crystal, symmetry, system, theory, remark, result, observed
LiGaO₂ (lithium gallium oxide), "P4/mmm, No. 123", -0.8% uniaxial strain along [001], LAK, -, electron effective mass 0.22 m_e, -
PtTiSi, "F-43m, No. 216", +1% uniaxial strain along [001], PBE, -, "lowest ω_opt(Γ) (< 0 if imaginary) 245.9 cm⁻¹; relative permittivity εr (electronic contribution, averaged over directions) 18.32; isotropically averaged refractive index n(λ → ∞) 4.280", -
Au₃Li, "I4/mmm, No. 139", -, PBE, -, mean atomic volume 17.1 Å³/atom, Au3Li (Pm-3m): volume 15.68 Å³/atom (diffraction)
beta-GaSe, P63/mmc, -2.25% biaxial strain in the (0001) plane, LDA, without LO-TO splitting, highest Γ-point phonon frequency 321 cm⁻¹, "unstrained GaSe (hexagonal layered (beta), P63/mmc): highest zone-centre phonon 306.4 cm⁻¹ (single crystal, Raman scattering)"
TaZr₂HfO₈, "P-4m2, No. 115", "-3% biaxial strain in the (100) plane, other dimensions held", LDA, -, computed band gap Eg 0.00 eV, -
MoTiS₂Se₂, "P3m1, No. 156", +0.5% uniaxial strain along [11-20], LDA, "doubtful: the average over energy may be far from the value at the Fermi level itself, and can even change the other way", density of states within about 0.4 eV of the Fermi energy 0.299 states/eV per atom, -
Ta2Nb3N5, P-6m2, -1.5% biaxial strain in the (0001) plane, PBE, -, energy relative to the unstrained structure 11.88 meV per atom; mean biaxial stress (tension positive) -11.91 GPa, -
MoSTe, "P-3m1, No. 164", -0.8% biaxial strain in the (0001) plane, LDA, -, energy relative to the unstrained structure 1.900 meV per atom; mean biaxial stress (tension positive) -1.868 GPa, -
ZnAgCoTa, "P4mm, No. 99", at 8 GPa, WC, -, computed band gap Eg 0.00 eV, -
WVTaN₃, "Amm2, No. 38", at 1.5 GPa, PBEsol, -, computed band gap Eg 0.00 eV, -
CoPt4Al7, P2/m, at 4 GPa, LDA, -, density of states within about 0.4 eV of the Fermi energy 0.447 states/eV per atom, -
ScLiSe₂, "Pna2₁, No. 33", on the lattice of LiInSe2, WC, doubtful, hole effective mass (harmonic mean over directions) 2.249 m_e, -